Calculations on InGaAlP3 [P3m1] (-2% biaxial strain in the (0001) plane) with PET-OMAD-S+D3(BJ) (machine-learned potential) yield a V/N of 20.8 Å³ per atom.
With MS2, we obtain for L10 PtZn [P4/mmm] (-3.6% biaxial strain in the (001) plane) an average DOS within approximately ±0.2 eV of the Fermi level of 0.255 states/eV per atom and a mean Fermi speed of 11.10 10⁵ m/s.
With GGA-PBE, we obtain for ordered Ge1.5Si1.5N4 [P-6, #174] (-2% (0001) biaxial strain) an average electron effective mass of 0.39 m_0.
With HSE06@PBE, we obtain for Al1 Ga1 Mg1 O4 [Imma, #74] a computed lowest direct band-gap energy E_dir of 5.694 eV.
Calculations on a nanosheet of Hg1 S2 Sb1 Se1 (isotropic in-plane strain of +1.6%) with GGA-PBEsol yield a computed lowest direct band-gap energy E_dir of 1.121 eV.
With rSCAN, we obtain for Ge1 S1 Se1 Sn1 [R3m, #160] (remark: doubtful) a harmonic average of the effective mass of holes over crystal directions of 0.328 m_0.
Calculations on ordered MoS0.5Se1.5 [P-3m1, #164] (-0.75% (0001) biaxial strain) with DFT-LDA yield a harmonic average of the effective mass of holes over crystal directions of 0.941 m_0, an elastic strain energy of 1.694 meV per atom and an average in-plane stress (tensile positive) of -1.917 GPa.
With GGA-PBEsol, we obtain for Sr2CaMoO6 [Fm-3m] (at 2 GPa) a length of lattice vector a of 8.182 Å, a mass density of 4.939 g/cm³, a ⟨d_NN⟩ of 2.128 Å, a minimum first-shell coordination distance d_min of O of 1.900 Å, a largest O–ligand distance in the first coordination shell of 1.900 Å and a volume change of -1.516 %.
In the lab, unstrained CsTlCl3 (perovskite) shows an optical gap of 2.5 eV (approximate). With PBEsol+D3, we obtain for cubic CsTlCl3 [Fm-3m, #225] (-1.5% axial strain in the [111] direction) a computed electronic band gap of 0.40 eV.
Calculations on Ga2 N3 Y1 [Immm, #71] with MACE-MPA-0 (machine-learned potential) yield a lowest ω_opt(Γ) (< 0 if imaginary) of -259.3 cm-1.
Calculations on Cd1 Mn1 S2 [Cm, #8] with rSCAN (remark: doubtful: it includes the strain energy of another functional's geometry) yield a formation energy from the elements of -0.95 eV atom⁻¹.
With GGA-PBEsol, we obtain for cubic AlF3 (+2% (001) biaxial strain) an elastic strain energy of 9.375 meV per atom and an average in-plane stress (tensile positive) of 6.129 GPa.
With DFT-LDA, we obtain for As1 La1 O4 [I41/amd, #141] (pressure: 16 GPa) a length of lattice vector a of 7.048 Å, a cell length c of 6.363 Å, a mass density of 5.838 g/cm³, a ⟨d_NN⟩ of 1.778 Å and a volume change of -9.175 %.
Calculations on spinel Ni3O4 with GGA-PBEsol (remark: doubtful) yield a magnetic moment per atom of 0.00 μB per atom.
Experiment gives CsPbF3 (Pm-3m) a volume of 21.77 Å³/atom (diffraction). With MACE-MPA-0 (machine-learned potential), we obtain for cubic CsPbF3 [Pm-3m, #221] a V/N of 23.7 Å³ per atom.
With SevenNet-0 (machine-learned potential), we obtain for Co2 Ge1 Hf1 Si4 [Pm, #6] a formation energy from the elements of -0.35 eV atom⁻¹.
Calculations on O6 Pb2 Sn1 Ti1 [Pmm2, #25] (-1.6% (001) biaxial strain) with GGA-PBE yield an average electron effective mass of 0.81 m_0.
With EAM (force field), we obtain for Co3 Pd1 Pt2 [P4/mmm, #123] (+1.6% axial strain in the [110] direction) a V/N of 13.0 Å³ per atom.
Calculations on beta-InSe (+1.6% (0001) biaxial strain) with PBE+D3 yield a V/N of 31.0 Å³ per atom.
In the lab, unstrained MgWO4 (wolframite, monoclinic, P2/c) shows a band gap of 4.06 eV. With PBE0@PBE, we obtain for wolframite-type MgWO4 [P2/c] (-0.8% biaxial strain in the (100) plane) a computed lowest direct band-gap energy E_dir of 5.962 eV.
Calculations on Ge2 Pb1 Si1 [P-4m2, #115] with PW91 yield an average DOS within approximately ±0.4 eV of the Fermi level of 0.122 states/eV per atom.
Calculations on ε-Ag2V4O11 [C2/m] (+3% uniaxial strain along [001]) with GGA-PBE yield a largest Ag–ligand distance in the first coordination shell of 2.469 Å and an average transverse strain of -0.943 %.
With GGA-PBEsol, we obtain for Ba2 O6 Ti1 Zr1 [Pmm2, #25] (pressure: 9 GPa) a V/N of 13.1 Å³ per atom.
With PET-MAD-S 1.6 (machine-learned potential), we obtain for TiMo [R-3m] (remark: doubtful: it relaxed to a cell whose proportions differ from the given one's by over 8%) an energy relative to the Cmme phase of 223.9 meV per atom.